Crystal	Symmetry	System	Functional	Result	lab value
KScS₂O₈	C2/m	-	PBE0	computed band gap 7.25 eV	-
high-temperature trivanadium pentoxide	-	-	r²SCAN+U	maximum local magnetic moment 1.39 Bohr magnetons; magnetic polarization J 0.71 T; magnitude of the spin polarization at the Fermi level 100 %; lowest energy among non-FM spin configurations, referenced to FM 23 meV per magnetic atom	V3O5 (P2/c): ordered moment 1.28 μB (for V, 1.5 K, neutron powder diffraction)
cubic perovskite OsNaO₃	-	-	r2SCAN	V/N 11.3 A^3/atom	-
V₂Cu₃Li₃O₈	P1	-	DD-r²SCANH with spin-orbit coupling	bandgap difference (lowest direct − fundamental, DD-r2SCANH) 0.08 eV	-
BiNaRb₂Br₆	Fm-3m	-	HSE06	computed direct band gap 4.11 eV	-
ThCu₂SrS₄	Pc	-	r2SCAN	theoretical density 5.83 g/cm3; energy above the convex hull of competing phases 23 meV atom⁻¹; cohesive energy 4.98 eV/atom	-
Al₂BeCuNi₄	R-3m	spin-restricted	r2SCAN	theoretical density 6.94 g/cm3; cohesive energy 4.62 eV/atom; DOS at the Fermi level 0.55 per eV per atom	-
Ba2FeWO6	P4mm	-	HSE06	maximum local magnetic moment 3.37 Bohr magnetons; magnetic polarization J 0.00 T; lowest energy among non-FM spin configurations, referenced to FM -89 meV per magnetic atom	Ba2FeWO6 (I4/m): ordered moment 3.49 μB (for Fe, 10 K, neutron powder diffraction)
Fe₂SrO₄	P-31m	-	r2SCAN	V/N 14.4 A^3/atom	Fe2SrO4 (P21/c): volume 14.32 Å³/atom (diffraction)
HgIn(CO3)2	R-3	-	r2SCAN	V/N 13.1 A^3/atom	-
NiKCs₂F₆	I4/mmm	-	r²SCAN+U	V/N 17.8 A^3/atom	-
Be₂RbF₅	P321	-	r²SCAN0	computed direct band gap 10.66 eV; theoretical density 2.89 g/cm3; energy above the convex hull of competing phases -7 meV atom⁻¹	-
Zn₂CsSb₂	I4/mmm	-	r²SCAN+rVV10	V/N 29.6 A^3/atom	-
UGd₂O₄N	R3m	-	r2SCAN	V/N 13.8 A^3/atom	-
Ba2ZrTiO6	Fm-3m	-	HSE06	computed band gap 3.90 eV	Ba2ZrTiO6 (alloy, Pm-3m): band gap 3.3 eV (diffuse reflectance)
H₃OCl₃	R3m	-	r²SCAN+D4	theoretical density 1.34 g/cm3; energy above the convex hull of competing phases 37 meV atom⁻¹	-